According to PBEsol, NbMoNi6 (P-6m2) has a density of states within about 0.2 eV of the Fermi level of 0.702 states/eV per atom.
At the PBE level, Y$_2$MnFeO$_6$ (P$\bar{6}$m2) (remark: not the ground state) shows a density of states within about 0.2 eV of the Fermi level of 0.278 states/eV per atom, a spin polarisation near the Fermi level of 40.29 % and a largest spin moment on one atom of 3.243 μB.
At the r2SCAN+D3(BJ) level, HgO (P3$_2$21) shows an energy of formation of -0.40 eV per atom. Experiment gives HgO (P3221) a formation enthalpy of -90.18 kJ/mol (trigonal, 298.15 K).
According to r2SCAN+D3(BJ), HgI (F$\bar{4}$3m) has a volume of 46.0 Å³ per atom. As measured, HgI (I4/mmm) has a volume of 34.92 Å³/atom (150 K, diffraction).
According to PBE, CO$_2$ (P3$_1$21) (remark: doubtful: it includes the strain energy of another functional's geometry) has an energy relative to the P6222 structure of -158.6 meV/atom.
At the PW91 level, YGaO3 (R-3c) shows a hole mass (harmonic mean over directions) of 1.181 m_e.
According to SevenNet-0 (machine-learned potential), InNbO4 (P21/c) has an energy of formation of -2.08 eV per atom.
According to PBEsol, ZrTiO$_4$ (Pc) (biaxially strained by -3.6% in the (010) plane, cell otherwise fixed) (remark: doubtful) has a hole mass (harmonic mean over directions) of 1.971 m_e.
According to GW (G0W0@PBE), K2NaCl3 (P-3m1) (-2.4% biaxial strain in the (0001) plane) has a computed smallest direct gap of 7.930 eV.
According to bond-order (force field), wurtzite GaAs (P63mc) (+4.5% shear strain between [11-20] and [1-100]) has an energy relative to the unstrained cell of 5.889 meV/atom and a shear stress of 1.841 GPa.
At the HSE06@PBE level, InPS2Te2 (C2) (-1% biaxial strain in the (001) plane) shows a computed band gap of 0.99 eV.
According to PBE, VNbC$_2$ (P$\bar{6}$m2) (P = 5 GPa) has a net moment of 0.16 μB per atom.